Computed values

ordered W0.5Mo0.5S0.5Te1.5 (space group P3m1) by rev-vdW-DF2 => unit-cell parameter a 3.441 angstrom, length of lattice vector c 13.62 angstrom
(001) LiErO2 surface (space group I41/amd), d_slab = 5.2 Å by SevenNet-l3i5+D3(BJ) (machine-learned potential) => surface energy σ 1.00 J/m^2
(110) zinc-blende gallium monoarsenide surface (space group F-43m), d_slab = 8.2 Å by r²SCAN => IP 5.26 eV [measured: ionisation energy = 5.49 eV ((110) face, photothreshold)]
Al3PAs2 (space group Cm), neutral Al-site vacancy (site 4 of 6), 36 atoms per supercell by GGA-PBE => average outward relaxation of the first-neighbor shell around the defect -0.104 angstrom, greatest distance moved by any host atom 0.208 angstrom
Li2SnF6 (lithium hexafluorostannate) (space group P-31m), (10-10) slab, d_slab = 17.5 Å by GGA-PBEsol (remark: doubtful: it includes the strain energy of another functional's geometry) => surface energy σ 0.29 J/m^2
ordered WS1.5Se0.5 (space group P3m1), neutral Se antisite on the W site (next to 3 S and 3 Se), 24-atom supercell, referenced to the pure elements by PET-OMat-S+D3(BJ) (machine-learned potential) => formation energy E_f 5.16 eV
Hf2ZrS4Se2 (space group C2/m) by PET-OMat-S+D3(BJ) (machine-learned potential) => bulk modulus B 39 GPa
(001) fcc gold surface, d_slab = 10.2 Å by GGA-PBE (remark: doubtful: it includes the strain energy of another functional's geometry) => surface energy σ 0.89 J/m^2 [measured: Au (fcc, Fm-3m): mean surface energy = 1.4 J/m² (solid surface tension)]
α-lithium metagallate (space group R-3m) by HSE06@PBE => computed lowest direct band-gap energy E_dir 5.902 eV [measured: LiGaO2 (Pna21): band gap = 5.6 eV (powder, optical band gap)]
(11-20) ordered Cd0.5Mg0.5Te surface (space group P3m1), d_slab = 7.0 Å by GGA-PBE => IP 5.62 eV
(100) BaMgSi surface (space group P4/nmm), d_slab = 11.5 Å by r²SCAN => near-Fermi-level density of states (DOS, window half-width ≈ 0.2 eV) 0.181 states/eV per atom
ordered Na5InSe1.5S2.5 (space group P1) by GGA-PBEsol => CBM effective mass 0.24 mₑ
In2AlPAs2 (space group Cm) by PET-MAD-S 1.6 (machine-learned potential) => formation energy per atom -0.46 eV per atom
ordered Ga0.5Al0.5Sb0.5As0.5 (space group Cm) by GGA-PBE => ρ 4.562 g/cm³, mean nearest-neighbour distance 2.543 angstrom, unit-cell parameter a 13.99 angstrom, lattice parameter b 4.235 angstrom, length of lattice vector c 7.324 angstrom, conventional unit-cell parameter β 100.1 °
MgSbSe3 (space group R-3), sheet, 1 layer by HSE => electron affinity 4.59 eV
ordered In0.5Ga0.5AlO3 (space group R3), N-for-O substitution (site 1 of 2), 16.7% N doping by PBE0@PBE (remark: doubtful) => computed maximum bandgap in the neighbourhood of the Fermi energy 2.393 eV
pyrite copper disulphide by PW91 => near-Fermi-level density of states (DOS, window half-width ≈ 0.4 eV) 0.484 states/eV per atom
(11-20) ZrWC2 surface (space group P-6m2), d_slab = 9.3 Å by GGA-PBEsol => surface energy σ 3.59 J/m^2
ordered Hf0.25Zr0.25Ti0.5O2 (space group Pm), neutral H at an interstitial site, 24-atom supercell, referenced to the pure elements by GGA-PBE (remark: doubtful: it includes the strain energy of another functional's geometry) => formation energy E_f 0.94 eV
(110) TiVC2 surface (space group P4/mmm), d_slab = 8.4 Å by GGA-PBE (remark: doubtful: it includes the strain energy of another functional's geometry) => surface energy σ 1.28 J/m^2
(110) zinc-blende aluminium arsenide surface (space group F-43m), d_slab = 4.1 Å by PBEsol+D3(BJ) => computed lowest direct band-gap energy E_dir 2.159 eV [measured: bulk AlAs (F-43m): smallest direct gap = 3.1 eV]
ThWB4 (space group Cmmm), Ta-for-W substitution, sublattice concentration 1/4 by r2SCAN+rVV10 => near-Fermi-level density of states (DOS, window half-width ≈ 0.4 eV) 0.229 states/eV per atom
(11-20) LaNi2Si surface (space group R-3m), d_slab = 6.0 Å by GGA-PBE => vacuum work function 3.58 eV
(100) DyMn2Si2 surface (space group I4/mmm), d_slab = 3.9 Å by GGA-PBEsol (remark: doubtful) => near-Fermi-level density of states (DOS, window half-width ≈ 0.2 eV) 1.746 states/eV per atom
ordered W0.5Mo0.5O3 (space group Pm) by vdW-DF-C09 (remark: doubtful) => CBM effective mass 0.72 mₑ
(100) Cu2Sb-type manganese aluminum germanide surface (space group P4/nmm), d_slab = 3.8 Å by optB86b-vdW => net spin moment 0.96 μB/atom
Ge3H, ultrathin sheet, fluorine replacing the outermost hydrogen by MS2 => electron affinity 6.68 eV
Sn3PbF8 (space group Pm-3m) by WC => mh* (harmonic average over directions) 2.833 mₑ
BiSbSeTe2 (space group C2/m), ultrathin sheet, 2-layer-thick film by PBE+D3(BJ) => mean nearest-neighbour distance 2.994 angstrom, z_max − z_min of the atomic positions 17.10 angstrom, mean interlayer spacing ⟨d⟩ 9.905 angstrom
ordered GaSb0.5As0.5 (space group Pmm2), S-for-As substitution (site 2 of 2), sublattice concentration 1/6 by SevenNet-l3i5 (machine-learned potential) => energy of substitution -0.09 eV
(100) Pb6S5Se surface (space group C2/m), d_slab = 12.6 Å by GGA-PBEsol => computed band gap Eg 0.91 eV
laurite (ruthenium(IV) sulfide), neutral Ru-site vacancy, 24 atoms per supercell by GGA-PBEsol => computed maximum bandgap in the neighbourhood of the Fermi energy 0.337 eV, computed energy gap between occupied and unoccupied states 0.000 eV [measured: undoped RuS2 (Pa-3): band gap = 1.3 eV]